Calculated properties

WCaSrBaO₆ [Cm, monoclinic]
functional: HISS+SOC
theoretical E_gap: 5.3 eV

NiCoY₂B₂N₂ [P-4m2, tetragonal]
functional: HSE
theoretical E_gap: 0.0 eV

Al₂GaN₃ [I-4m2, tetragonal]
functional: HSE
theoretical E_gap: 4.5 eV
experiment: Al2GaN3 (alloy, P63mc): band gap 4.87 eV (film, optical transmittance and reflectance)

wurtzite AlP [P63mc], -1% biaxial strain in the (0001) plane
functional: DFT-LDA
theoretical E_gap: 1.8 eV
experiment: unstrained AlP (phase not stated): band gap 2.45 eV (approximate)

CsKH2S2 [Pm]
functional: AM05
theoretical E_gap: 3.1 eV

IrAgCs₂Cl₆ [P-3m1, trigonal]
functional: evGW0@r²SCAN
theoretical E_gap: 4.9 eV

Al₂In₂P₃As [P-4m2, tetragonal]
functional: GLLB-SC
theoretical E_gap: 2.1 eV

AuRhCa₂N [P4/mmm, tetragonal]
functional: SG4
theoretical E_gap: 0.0 eV